Calculated properties

hexagonal MoSSe (#186), biaxial ε_∥ = +1.5%, (0001) plane / LDA / cell volume per atom: 18.5 A^3/atom
tetragonal germanium(IV) oxide, P = 6 GPa / PBE / computed bandgap energy: 1.67 eV; vs experiment: GeO2 (rutile, P42/mnm) at ambient pressure: band gap = 4.68 eV
rhombohedral Si5C3Ge2 (#160), P = 5 GPa / PBEsol / lattice parameter a: 3.009 Å / lattice parameter c: 49.82 Å / crystallographic density D_x: 4.104 g cm⁻³ / mean NN distance: 2.056 Å / shortest Ge nearest-neighbour distance: 2.422 Å / longest Ge–neighbour distance in the first coordination sphere: 3.009 Å
rhombohedral GeSb2S4 (#166) / SevenNet-l3i5 (machine-learned potential) / bulk modulus B: 27 GPa
Bi2S3 (Pnma), -2% uniaxial strain along [010] / PET-MAD-S 1.6+D3(BJ) (machine-learned potential) / strain energy per atom: 2.240 meV/atom / applied uniaxial stress (σ > 0 for tension): -1.454 GPa
orthorhombic WOS (#65) / LAK / electronic DOS in a window of about ±0.2 eV centered on the Fermi energy: 0.335 states/eV per atom
NbW3S8 (P-6m2) / PBE+D3(BJ) / crystallographic density D_x: 7.064 g cm⁻³ / mean NN distance: 2.421 Å / lattice parameter a: 3.188 Å / lattice parameter c: 24.07 Å / average distance from the W site to its 6 nearest neighbors: 2.414 Å
gallium mononitride (GaN), biaxially strained by +4.5% in the (0001) plane, cell otherwise fixed / PBE (remark: doubtful) / one-third of the trace of the high-frequency dielectric tensor: 6.891 / isotropically averaged refractive index n(λ → ∞): 2.625; vs experiment: unstrained GaN (P63mc): refractive index = 2.33; unstrained GaN (wurtzite, P63mc): electronic permittivity = 5.47 (300 K)
monoclinic ordered W0.5Mo0.5STe (#8), biaxial ε_∥ = +0.75%, (100) plane / r2SCAN+D3(BJ) / m_h* (harmonic average over directions): 1.212 m_0 / strain energy per atom: 1.372 meV/atom / mean biaxial stress (tension positive): 1.393 GPa
hexagonal calcium magnesium copper sulfide CaMgCuS3 (#190) / PBE / cell volume per atom: 21.3 A^3/atom
orthorhombic intermetallic Fe3Co2 (#69), biaxial ε_∥ = +0.75%, (001) plane / PET-OMat-S (machine-learned potential) / strain energy per atom: 1.186 meV/atom / mean biaxial stress (tension positive): 2.196 GPa
tetragonal CdHfO2Se (#123) / PET-OMat-S (machine-learned potential) / lowest zone-center optical phonon frequency (negative if imaginary): -226.2 cm⁻¹
4H-elemental silicon / PBE / cell volume per atom: 20.4 A^3/atom; vs experiment: Si (Fd-3m): volume = 20.02 Å³/atom (diffraction)
monoclinic ordered In1.5Al0.5BP3 (#8), P = 2.5 GPa / r²SCAN / cell volume per atom: 19.0 A^3/atom
Pt4Pd2Si3 (Amm2), +3.38% shear strain between [010] and [100] / PBE / mean NN distance: 2.450 Å / shortest Si nearest-neighbour distance: 2.392 Å / longest Si–neighbour distance in the first coordination sphere: 2.928 Å
ScGaN2 (Pna21) / MACE-MPA-0 (machine-learned potential) / relative energy vs. the R-3m polymorph: -84.40 meV/atom
Ga3AlAs2Sb2 (R3m), +2.25% biaxial strain in the (0001) plane / PBE / lattice strain perpendicular to the (0001) planes: -1.064 %
tetragonal strontium titanium tin oxide Sr2TiSnO6 (#123) / PBE (remark: without LO-TO splitting) / highest Γ-point phonon frequency: 764 cm⁻¹
orthorhombic indium(II) sulfide, P = 2 GPa / PBE0@PBE / computed bandgap energy: 1.64 eV; vs experiment: InS (orthorhombic, Pnnm) at ambient pressure: band gap = 1.9 eV
SnBiSbTe4, 2D slab / PBE / ionisation energy: 5.10 eV
tetragonal ordered CsSn0.5Ge0.5I3 (#83), [001] axis strained by -3%, remaining dimensions unchanged / SevenNet-l3i5 (machine-learned potential) / strain energy per atom: 5.005 meV/atom / applied uniaxial stress (σ > 0 for tension): -1.231 GPa
hexagonal ZrSiC2 (#186) / PBE / m_h* (harmonic average over directions): 0.703 m_0
vanadium oxymonochloride (VOCl), 2D slab, +1% equibiaxial in-plane strain / HSE06 (remark: doubtful: this k-mesh is coarse for a metal) / EA: 4.72 eV
trigonal cesium rubidium bromide Cs5RbBr6 (#164) / PBE+D3(BJ) / m_h* (harmonic average over directions): 1.726 m_0